Calculated properties

| compound | symmetry | case | theory | result | observed |
|---|---|---|---|---|---|
| BAl6P6As | R3m | - | r2SCAN | cell length a 3.810 Å; lattice parameter c 65.73 Å; density 2.613 g/cm³; mean NN distance 2.294 Å | - |
| TaP | I4_1md | uniaxial [001] strain of -3.6% | r2SCAN | cell length a 3.353 Å; lattice parameter c 11.00 Å; density 11.38 g/cm³; mean NN distance 2.502 Å; minimum distance from P to its nearest neighbors 2.502 Å; distance from phosphorus to the furthest atom in its first coordination sphere 2.534 Å | unstrained TaP (I41md): density = 11.143 g/cm³ (X-ray); unstrained TaP (body-centred tetragonal, non-centrosymmetric, I41md): a = 3.32, c = 11.34 Å (single crystal, 300 K, x-ray diffraction) |